crystal; space group; system; measured; theory; volume [Å³ per atom]
Al3 Cu2 Lu1; P6/mmm, No. 191; -; -; PET-OMat-S (machine-learned potential); 16.4
F2 I4 Pb1 Tl2; I4/mmm, No. 139; -; -; HSE; 35.0
Hf1 N4 Ta3; C2/m, No. 12; -; -; PET-MAD-S 1.6 (machine-learned potential); 11.0
Mn3Co2IrSi6; C2/m; -; -; HSE12s; 10.6
cubic perovskite KNbO3; -; at p = 4 GPa; KNbO3 (P4mm) at ambient pressure: volume 12.98 Å³/atom (diffraction); WC; 12.4
Fe1 Pd5 Sb1; P4/mmm, No. 123; -2.25% [110] uniaxial strain; -; GGA-PBEsol; 15.9
Au3 In1; I4/mmm, No. 139; -; Au3 In1 (Pmmn): volume 17.98 Å³/atom (diffraction); MACE-MPA-0 (machine-learned potential); 19.0
PbTaO3; Pm-3m; -; -; GGA-PBEsol; 13.2
Rh6 Sb1 Ta1; P4/mmm, No. 123; -3.6% [110] uniaxial strain; -; HSE; 14.3
Al1 B5 N4 P2; R3, No. 146; -1% biaxial strain parallel to (0001); -; rSCAN; 8.8
Al1 O3 Si1; P-31m, No. 162; +0.5% biaxial strain parallel to (0001); -; GGA-PBEsol; 10.9
Rb3TaSeTe3; R3m; -; -; PET-OMat-S (machine-learned potential); 43.8
Al3P2As; P3m1; at 4 GPa; -; GFN1-xTB (tight binding); 20.4
orthorhombic ZnSiN2; -; -; -; GGA-PBEsol; 10.3
Ge1 O8 Pb5; P-1, No. 2; -; -; r2SCAN+rVV10; 15.9
Al1 As1 In1 P1; Pmm2, No. 25; at p = 3 GPa; -; GGA-PBEsol; 23.1